Calculated properties

1. ZrSeTe [I212121]: mBJ median photon energy hν for optical transitions 3.811 eV
2. AlGaSnBi2 [P42/mmc]: HSE06 hybrid DFT theoretical energy gap 0.00 eV
3. LiCa4TaNb2O12 [I4/mmm]: MACE-MPA-0 (machine-learned potential) (remark: without LO-TO splitting) top zone-centre optical mode 889 cm-1
4. HgBr2 (mercury(II) bromide) [Cmc21], P = 3 GPa: rev-vdW-DF2 cell volume per atom 27.0 A^3/atom; vs experimental value: HgBr2 (Cmc21) at ambient pressure: volume 32.73 Å³/atom (diffraction)
5. Pb5Ge4Sn [Imm2]: SCAN+rVV10 average DOS within approximately ±0.2 eV of the Fermi level 0.188 states/eV per atom
6. TiTa3Si2C6 [P3m1]: GGA-PBEsol cell volume per atom 12.6 A^3/atom
7. CsGdCdSe3 [Cmcm]: GGA-PBEsol largest single-site spin moment (m_max) 6.892 μ_B
8. HfZr2PtTe8 [P2/m]: DFT-LDA average DOS within approximately ±0.4 eV of the Fermi level 0.383 states/eV per atom
9. Mn2Fe4CoNi5 [Pmm2], uniaxial [010] strain of -0.5%: GGA-PBEsol a 2.453 Å, b lattice parameter 3.499 Å, c 14.75 Å, D_calc 8.991 g/cc, average nearest-neighbour interatomic distance 2.433 Å, shortest Co nearest-neighbour distance 2.401 Å
10. CdAl2B6 [P6/mmm]: SG4 (remark: without LO-TO splitting) top zone-centre optical mode 926 cm-1
11. W3MoGe2Si6 [Pm], uniaxial [010] strain of +2%: MACE-MPA-0 (machine-learned potential) cell volume per atom 14.1 A^3/atom
12. Fe5Co2Ni [Cmm2], +2% uniaxial strain along [100]: EAM (force field) strain energy Es 1.073 meV per atom, uniaxial stress σ (positive in tension) 1.519 GPa
13. Ga4Ge4Te3S [Pm]: GW (G0W0 from r2SCAN) theoretical energy gap 1.12 eV
14. BaCu2S2 [I4/mmm], uniaxial [110] strain of -0.75%: GGA-PBEsol cell volume per atom 18.5 A^3/atom; vs experimental value: unstrained BaCu2S2 (Pnma): volume 19.67 Å³/atom (diffraction)
15. HgMg3S3Te [P3m1]: r2SCAN meta-GGA formation enthalpy -1.10 eV per atom
16. Si2CGe [C2/m]: RPA@r2SCAN (remark: doubtful: a label or description may not fit the structure that was computed) formation enthalpy 1.15 eV per atom